Calculated properties

Within r²SCAN, As1 B2 In2 Sb3 in No. 25 is found to have a lowest Γ-point phonon frequency excluding acoustic modes (imaginary reported as negative) of 37.68 cm^-1.
Ni1 Pd2 in No. 139 (uniaxial [001] strain of +2%) was studied in vdW-DF-C09, where its computed E_gap equals 0.0 eV.
Within PBEsol, CaMg2P2O8 in P-3 (remark: doubtful) is found to have a hole effective mass (harmonic mean over directions) of 3.922 m0.
Within SevenNet-l3i5 (machine-learned potential), TiNbMoPt in F-43m (on the lattice of TiNbMoCo) (remark: without LO-TO splitting) is found to have a highest-frequency Γ mode without LO–TO splitting of 237 cm^-1.
Within v2-sregTM, cubic perovskite strontium ferrate(IV) is found to have a density of states within about 0.2 eV of the Fermi energy of 0.217 states/eV per atom, a spin polarization near the Fermi level of -26.77 % and a largest local spin magnetic moment μ_spin of 2.958 μB. Experimentally, SrFeO3 (Pm-3m) has an ordered moment of 2.7 μB (perovskite, for Fe, 77 K, helical spin structure).
Within DD-RSH-CAM+SOC, Cs3 F1 H2 in No. 71 (+1.5% (001) biaxial strain, out-of-plane dimension fixed) is found to have a computed E_gap of 5.5 eV.
Au1 Cu1 Pd1 Sn1 in No. 119 was studied in LDA, where its density of states within about 0.2 eV of the Fermi energy equals 0.407 states/eV per atom and its mean carrier speed at the Fermi energy equals 8.268 10⁵ m/s.
strontium zincate (SrZnO2) in No. 62 (at a pressure of 12 GPa) was studied in PET-MAD-S 1.6+D3(BJ) (machine-learned potential), where its lowest Γ-point phonon frequency excluding acoustic modes (imaginary reported as negative) equals 63.60 cm^-1.
Within PBEsol, Ge1 Mg2 N4 Sn1 in No. 31 (uniaxial [100] strain of -1%) is found to have a lowest Γ-point phonon frequency excluding acoustic modes (imaginary reported as negative) of 99.78 cm^-1, an average high-frequency dielectric constant of 5.634 and a directionally averaged long-wavelength refractive index of 2.374.
Within PBEsol, Ge1 N4 Si1 Zn2 in No. 121 (uniaxially strained by -3% along [001], zero transverse strain) is found to have an E(ε) − E(0) of 9.923 meV atom⁻¹ and a uniaxial stress (tension positive) of -9.232 GPa.
As1 Au2 S4 Sb1 in No. 1 (biaxially strained by -1% in the (010) plane) was studied in HSE06, where its computed smallest direct gap equals 2.313 eV.
Within LDA, H2 K1 Na1 in No. 160 is found to have a lowest Γ-point phonon frequency excluding acoustic modes (imaginary reported as negative) of 76.17 cm^-1, an average high-frequency dielectric constant of 3.224, a directionally averaged long-wavelength refractive index of 1.796 and an extraordinary minus ordinary refractive index of -0.021.
Within LDA, NaAlSe2 in C2/c (-1.6% biaxial strain in the (001) plane) is found to have a computed smallest direct gap of 2.330 eV.
Within MACE-MPA-0 (machine-learned potential), Ga3NP2 in Imm2 is found to have an atomic volume of 17 Å³ per atom.
Si1 Ti3 Zn2 in No. 123 was studied in HSEsol, where its lowest Γ-point phonon frequency excluding acoustic modes (imaginary reported as negative) equals 112.7 cm^-1.
Within r²SCAN, plattnerite (lead(IV) oxide) (+2.4% (100) biaxial strain, out-of-plane dimension fixed) (remark: without LO-TO splitting) is found to have a highest-frequency Γ mode without LO–TO splitting of 586 cm^-1. As measured, unstrained PbO2 (P42/mnm) has a highest zone-centre phonon of 653 cm⁻¹ (Raman).
SrMgZn2H7F in Amm2 was studied in r²SCAN, where its hole effective mass (harmonic mean over directions) equals 0.660 m0 and its maximum zone-centre phonon frequency ω_max of the modelled cell equals 1654 cm^-1.
Within HSE06, Pt1 Ru3 in No. 221 (in the PtCu3 lattice) is found to have a density of states within about 0.2 eV of the Fermi energy of 0.659 states/eV per atom and a mean carrier speed at the Fermi energy of 8.408 10⁵ m/s.
Within v2-sregTM, Zn2CdAl2Se6 in P1 is found to have a hole effective mass (harmonic mean over directions) of 1.052 m0.
Cd4 Hg2 S3 Se2 Te1 in No. 8 (biaxially strained by -1.2% in the (001) plane) was studied in HISS, where its atomic volume equals 27 Å³ per atom.
Within HSE06, Al1 Ga1 N1 P1 in No. 160 (biaxially strained by -0.5% in the (0001) plane) is found to have an E(ε) − E(0) of 0.584 meV atom⁻¹ and a mean in-plane normal stress in the tension-positive convention of -1.214 GPa.
Within MACE-MPA-0 (machine-learned potential), LaCu2BiO2Se2 in P4mm (+1% biaxial strain in the (100) plane) is found to have a lowest Γ-point phonon frequency excluding acoustic modes (imaginary reported as negative) of 11.69 cm^-1.
Ba1 La1 in No. 187 was studied in LDA, where its atomic volume equals 40 Å³ per atom.
Within HSE06, Ba3 Fe2 O9 Pb1 in No. 164 (remark: not the ground state) is found to have an atomic volume of 13 Å³ per atom.